Calculations on V₄ZnAlC₂ in P6̄m2 with DFT-r2SCAN yield a volume per atom of 11.8 Å3/atom.
Calculations on the (0 1 0) face of Ag₂SnSe₃ in Fdd2 (19.2 Å film) with DFT-r2SCAN yield an electron affinity of 5.07 eV.
With DFT-r2SCAN, we obtain for LaTa3O9 in Pnma a unit cell dimension a of 6.589 Å, a cell parameter along the b axis of 7.685 Å and a cell length c of 12.53 Å. In the lab, it shows a = 6.543, b = 7.649, c = 12.583 Å (diffraction, on the paper's own axes).
Calculations on Sc substituting for Zr in a sheet of ZrSnSe4 (1 in 4) with DFT-r2SCAN yield a unit cell dimension a of 6.597 Å, a cell parameter along the b axis of 7.659 Å, a separation of the outermost nuclei along the surface normal of 3.227 Å, a mean dopant–neighbour distance over the 6 closest atoms of 2.722 Å and a per-atom area change ΔA/A0 of -1.262 %.
Calculations on EuZn₂SiGe in Cmcm with DFT-HSE06 (remark: doubtful: it includes the strain energy of another functional's geometry) yield an E_mix (ref. EuZn₂Si₂ and EuZn₂Ge₂, both I4/mmm) of 0.464 meV/atom.
Calculations on a sheet of PdTaF6 in C2/m (1 layer) with DFT-r2SCAN (remark: doubtful: it includes the strain energy of another functional's geometry) yield a formation energy from the elements of -2.68 eV per atom.
With rev-vdW-DF2, we obtain for the (1 1 0) face of MoIr₂Al in P4/mmm (8.0 Å film) a work function of 5.02 eV.
With TASK, we obtain for substitutional Y on the Ca site in cubic CaSiO₃ perovskite in Pm3̄m (12.5% Y) (remark: doubtful) a total magnetization of the cell of 0.333 μB and a maximum spin magnetic moment on a single atom of 0.224 μB.
With MGGAC, we obtain for CsRbTe3 in Cmc21 (remark: doubtful) a mh* (harmonic average over directions) of 1.631 m_0.
Calculations on chalcopyrite CuAlSe₂ in I4̄2d with PBEsol0 yield a computed widest gap in the density of states around EF of 2.854 eV and a computed HOMO-LUMO gap of 2.854 eV. In the lab, it shows a band gap of 2.72 eV (298 K, direct).
With WC, we obtain for Al₄Zr₂C₅ in C2/m a density of states N(E) averaged over approximately EF ± 0.4 eV of 0.169 states/eV per atom.
Calculations on PtAu₅Sn₆Sb₆ in R3 (close pair) with DFT-r2SCAN yield a unit cell dimension a of 13.67 Å, a cell length c of 16.77 Å and a minimum distance between the two platinum atoms of 2.836 Å.
Calculations on a neutral missing Li atom in Cs₂LiBi in Cmcm (32-atom cell, from the pure elements) with SevenNet-0 (machine-learned potential) yield a formation energy of 0.75 eV.
With DFT-HSE06, we obtain for TaIrGe in P-43m (remark: doubtful: it includes the strain energy of another functional's geometry) a formation energy from the elements of -0.48 eV per atom.
With DFT-HSE06, we obtain for Sn6SiO8 in F-43m a unit cell dimension a of 10.38 Å.
Calculations on KTaN₂ in I4̄2d with sX-LDA yield a computed direct band gap of 3.087 eV and a mh* (harmonic average over directions) of 0.901 m_0. In experiments on KTaN2 (Pbca), the band gap is 2.5 eV (powder, diffuse reflectance).
With DFT-HSE06, we obtain for Cs₂PbSn₂Te₄ in C2/m an average bond length from Sn to its 5 closest atoms of 3.103 Å.
Calculations on the (1 1 0) face of Sr₂AuSb in Fm3̄m (8.2 Å film) with DFT-HSE06 yield a computed direct band gap of 0.497 eV.
With DFT-r2SCAN, we obtain for substitutional O on the N site in Ti₄GaN₂ in Cmcm (25% O) a unit cell dimension a of 3.138 Å, a cell parameter along the b axis of 10.34 Å, a cell length c of 10.67 Å, a mean dopant–neighbour distance over the 6 closest atoms of 2.145 Å and a relative change in mean atomic volume of 0.109 %.
Calculations on a neutral missing Na atom in KNa₂Ag₃P₂ in R3̄m (32-atom cell) with DFT-r2SCAN yield a computed widest gap in the density of states around EF of 0.915 eV and a computed HOMO-LUMO gap of 0.000 eV.
Calculations on Pt₃Pd₃GeSi₂ in P3 with r2SCAN+SOC yield a density of states N(E) averaged over approximately EF ± 0.4 eV of 0.210 states/eV per atom.
With SevenNet-l3i5 (machine-learned potential), we obtain for the (1 1 0) face of Ba₂IrO₆ in Fm3̄m (5.7 Å film) a surface energy γ of 0.32 J/m^2.
With DFT-r2SCAN, we obtain for LaY5SbAs5 in P1 a formation energy from the elements of -1.75 eV per atom.
With DFT-PBEsol, we obtain for substitutional Se on the Cl site in Sn₂F₃Cl in P2₁3 (1 in 4) a computed widest gap in the density of states around EF of 2.617 eV and a computed HOMO-LUMO gap of 0.000 eV.
With M06-HF, we obtain for orthorhombic Bi₂SiO₅ in Cmc2₁ a computed bandgap of 10.26 eV.
Calculations on the (0 1 0) face of ScAgF₄ in P2₁/c (5.2 Å film) with PET-MAD-S 1.6+D3(BJ) (machine-learned potential) yield a surface energy γ of 0.41 J/m^2.
Calculations on a neutral missing Fe atom (4-fold site) in MgFe₆P₄ in P6̄m2 (33-atom cell, from the pure elements) with PET-OMat-S (machine-learned potential) yield a formation energy of 0.99 eV.
Calculations on substitutional Co on the Ni site in NiCu₂O₄ in Fddd (1 in 4) with DFT-HSE06 yield a density of states N(E) averaged over approximately EF ± 0.4 eV of 0.164 states/eV per atom, a spin polarization around the Fermi energy of -98.61 %, a total magnetization of the cell of 9 μB and a maximum spin magnetic moment on a single atom of 2.995 μB.
With DFT-r2SCAN, we obtain for cotunnite HfO2 in Pnma a volume per atom of 9.9 Å3/atom. In the lab, HfO2 (P21/c) shows a volume of 11.53 Å³/atom (diffraction).
With DFT-HSE06, we obtain for the (1 0 0) face of RhPd₄Ni₄ in I4/mmm (7.9 Å film) (remark: doubtful: the cells may be in different spin or electronic states, so their differences needn't come from the stated change) a density of states N(E) averaged over approximately EF ± 0.2 eV of 0.287 states/eV per atom, a spin polarization around the Fermi energy of -26.00 % and a maximum spin magnetic moment on a single atom of 1.395 μB.
With vdW-DF, we obtain for substitutional La on the Ba site in Ba₂SrGa in P4/mmm (1 in 16) (remark: doubtful: it includes the strain energy of another functional's geometry) a substitution energy E_sub of 0.23 eV.
With SevenNet-l3i5 (machine-learned potential), we obtain for substitutional Br on the O site in Zr₃O in P6₃22 (1 in 6) a substitution energy E_sub of 4.79 eV.